With r2SCAN, we obtain for monoclinic AlNiLa [C2/m, monoclinic] an average volume per atom of 20.9 Å3/atom.
Calculations on MnFe3Co [I4mm] with MEAM (force field) yield an average volume per atom of 11.8 Å3/atom.
With CHGNet 0.3.0 (machine-learned potential), we obtain for monoclinic CuAg₂NiO₄ [P2/m, monoclinic] an average volume per atom of 12.3 Å3/atom.
With rVV10, we obtain for monoclinic AsOF [Cc, monoclinic] (at 2 GPa) an average volume per atom of 14.9 Å3/atom.
Calculations on monoclinic NiNa₂O₃ [C2/m, monoclinic] with CAM-B3LYP yield an average volume per atom of 9.9 Å3/atom.
Calculations on rhombohedral TaCu₃S₃Te [R3m, rhombohedral] (+1% [11̄00] uniaxial strain) with MACE-MPA-0 (machine-learned potential) yield an average volume per atom of 23.0 Å3/atom.
Calculations on Fe4Co3 [I4/mmm] (at 8 GPa) with MEAM (force field) yield an average volume per atom of 11.3 Å3/atom.
With r2SCAN, we obtain for Ir3CuZn4 [Pmmm] an average volume per atom of 13.4 Å3/atom.
Calculations on Ta7Ge [I4/mmm] with PET-OMat-S (machine-learned potential) yield an average volume per atom of 18.0 Å3/atom.
Calculations on hemusite (MoSnCu₆S₈) with MACE-MPA-0 (machine-learned potential) yield an average volume per atom of 20.1 Å3/atom.
In experiments on CsPbBr3 (Pm-3m), the volume is 40.45 Å³/atom (diffraction). Calculations on cubic CsPbBr3 [Pm-3m] with LDA yield an average volume per atom of 38.8 Å3/atom.
Calculations on Cs2NaCoC6N6 [Fm-3m] (+2.4% biaxial strain in the (001) plane) with HSE06 yield an average volume per atom of 21.4 Å3/atom.